First-principles data

With PET-OMat-S+D3(BJ) (machine-learned potential), we obtain for In$_{2}$GeS (Pmn2$_{1}$) (at 6 GPa) a volume of 20.5 Å³ per atom.
Calculations on HfAuAg (I4mm) with LDA yield a formation energy of -0.38 eV per atom.
Calculations on TiHf2TaO8 (C222) with LDA (remark: not the ground state; doubtful: it includes the strain energy of another functional's geometry) yield a formation energy of -3.60 eV per atom.
With HSE06, we obtain for Mn5CoIn6 (Immm) a density of states within about 0.4 eV of the Fermi level of 0.366 states/eV per atom, a spin polarisation near the Fermi level of -17.42 % and a largest spin moment on one atom of 4.275 μB.
With r²SCAN, we obtain for NiPtBi3 (P21/m) (at 2 GPa) a density of states within about 0.2 eV of the Fermi level of 0.468 states/eV per atom.
With HSE06, we obtain for Ag2HfSO6 (Fm-3m) a lattice constant a of 7.456 Å, a density of 8.370 g/cm³, a mean distance to the nearest neighbour of 1.897 Å, a shortest distance from Hf to its first shell of neighbours of 2.068 Å and a longest distance from Hf to its first shell of neighbours of 2.068 Å.
With HSE06+D3(BJ), we obtain for Ca2CrO3Br (P4/nmm) (remark: not the ground state) a calculated band gap of 3.65 eV.
With HSE12s, we obtain for WSb4 (C2/c) a calculated band gap of 0.00 eV.
Calculations on MoPd$_{4}$Ag (Pmmm) (-1.2% biaxial strain in the (010) plane) with PBEsol+DMFT yield a largest lasting moment of a d shell in the paramagnet of 0.230 μB, a largest instantaneous moment of a d shell of 1.849 μB and a mass enhancement of the quasiparticles of 1.135.
Calculations on BaSr$_{2}$Ca$_{3}$ (P4/mmm) (-1% biaxial strain in the (100) plane) with HSE06 yield a calculated band gap of 0.00 eV.
Calculations on Mg$_{2}$GeO$_{4}$ (magnesium orthogermanate) (Cmc2$_{1}$) with PBEsol yield a hole mass (harmonic mean over directions) of 1.712 m_e.
With r²SCAN, we obtain for HfRu2Cu (P4/mmm) a volume of 14.6 Å³ per atom.
With PBEsol, we obtain for Au3Sn4 (R-3m) a bulk modulus of 73 GPa.
With r²SCAN+rVV10, we obtain for C$_{12}$H$_{11}$Cl$_{3}$CoN$_{6}$ (P$\bar{1}$) a net magnetic moment of 0.09 μB per atom.
With PBEsol, we obtain for La$_{2}$CoNiCu$_{2}$Si$_{4}$ (P4mm) (+1.5% biaxial strain in the (110) plane) a reflectance at 589 nm of 47.32 %, a refractive index at 589 nm of 2.525, an extinction coefficient at 589 nm of 2.597, a refractive index at 193 nm of 1.718 and an extinction coefficient at 193 nm of 2.305.
With HISS, we obtain for CaLaAg$_{2}$Pb$_{2}$ (P$\bar{3}$m1) a calculated band gap of 0.00 eV.
With SevenNet-0 (machine-learned potential), we obtain for AgSeO3 (P21/m) (on the lattice of AgTeO3) a shear modulus (Hill average) of 16.08 GPa, a Young's modulus (Hill average) of 41.40 GPa, a Poisson's ratio (Hill average) of 0.288, a longitudinal speed of sound in a polycrystal of 3.154 km/s, a transverse speed of sound in a polycrystal of 1.722 km/s and an elastic Debye temperature of 235.1 K.
With PBEsol, we obtain for ScF$_{3}$ (scandium trifluoride) (Pm$\bar{3}$m) a calculated band gap of 6.21 eV.
Calculations on RbMnSb (P4/nmm) (on the lattice of RbMnBi) with rev-vdW-DF2+SOC yield a largest spin moment on one atom of 3.847 μB and a largest orbital moment on one atom, in size of 0.048 μB. Measurements on unstrained RbMnSb (P4/nmm) find an ordered moment of 4.22 μB (for Mn, at 9.9 K, by neutron diffraction).
With HSE06, we obtain for TiCo$_{2}$Si$_{6}$ (P$\bar{3}$m1) (-3% biaxial strain in the (11-20) plane) a density of states within about 0.2 eV of the Fermi level of 0.253 states/eV per atom.
With MACE-MPA-0 (machine-learned potential), we obtain for BePbN$_{2}$ (I$\bar{4}$2d) a bulk modulus of 156 GPa.
With AM05, we obtain for bixbyite-type iron(III) oxide (remark: doubtful: it includes the strain energy of another functional's geometry) a formation energy of -1.07 eV per atom. Experiment gives Fe2O3 (hematite, R-3c) a formation enthalpy of -196.5 kcal/mol (298 K).
Calculations on Ni2AgCu2In (P3m1) with PBEsol yield a lattice constant a of 4.188 Å, a lattice constant c of 5.244 Å, a density of 9.741 g/cm³ and a mean distance to the nearest neighbour of 2.547 Å.
Calculations on MnFePtNi (Pmmm) with r²SCAN yield a net magnetic moment of 0.00 μB per atom.